{"formula": "Ga2PAs", "sg": "P3m1", "case": "biaxially strained by +1.5% in the (0001) plane", "xc": "DFT-PBEsol", "V/N [Å^3/atom]": 21.8}
{"formula": "AgAuS", "sg": "Cmcm", "xc": "WC", "calculated electronic band gap [eV]": 0.24}
{"formula": "Y2Sc3AlN6", "sg": "C2/m", "case": "P = 10 GPa", "xc": "DFT-PBE", "V/N [Å^3/atom]": 11.6}
{"formula": "Ru2NiAl", "sg": "Fm-3m", "case": "P = 6 GPa", "xc": "DFT-PBEsol", "lattice parameter a [Å]": 5.817, "calculated density [g/cc]": 9.710, "average distance from each atom to its closest neighbor [Å]": 2.519}
{"formula": "InGaAlAs3", "sg": "Cm", "xc": "PBE+D3", "calculated electronic band gap [eV]": 0.40}
{"formula": "SiO2", "sg": "C2221", "xc": "HSE06@PBE", "calculated smallest direct gap [eV]": 7.542, "measured": "SiO2 (P42/mnm): optical gap = 8.75 eV (single crystal, 290 K, optical absorption threshold)"}
{"formula": "NbWSe4", "sg": "P-3m1", "xc": "rev-vdW-DF2", "D(E) averaged from about 0.4 eV below to about 0.4 eV above EF [states/eV per atom]": 0.411}
{"formula": "In4Al2Sb2PN3", "sg": "Pm", "xc": "MACE-MPA-0 (machine-learned potential)", "enthalpy of formation [eV per atom]": -0.20}
{"formula": "PtNi3", "sg": "Pmmm", "xc": "DFT (LDA)", "magnetization M [Bohr magnetons per atom]": 0.54, "measured": "Ni0.75Pt0.25 (alloy): saturation moment per atom = 0.44 μB"}
{"formula": "LiCrTiO4", "sg": "Imma", "xc": "MACE-MPA-0 (machine-learned potential)", "remark": "without LO-TO splitting", "highest phonon wavenumber at q = 0 (without LO–TO splitting) [cm-1]": 576, "measured": "LiCrTiO4 (alloy, Fd-3m): highest zone-centre phonon = 665 cm⁻¹ (Raman)"}
{"formula": "CdMn2ZnTe4", "sg": "R3m", "case": "uniaxially strained by -0.8% along [11-20]", "xc": "DFT-PBE", "lattice parameter a [Å]": 4.520, "cell parameter along the c axis [Å]": 44.15, "calculated density [g/cc]": 5.118, "average distance from each atom to its closest neighbor [Å]": 2.732, "minimum first-shell distance around Zn [Å]": 2.684, "longest Zn–neighbour distance in the first coordination sphere [Å]": 2.742}
{"formula": "β-Mg3As2", "sg": "P-3m1", "xc": "DFT-PBEsol", "lowest ω_opt(Γ) (< 0 if imaginary) [cm-1]": 109.4}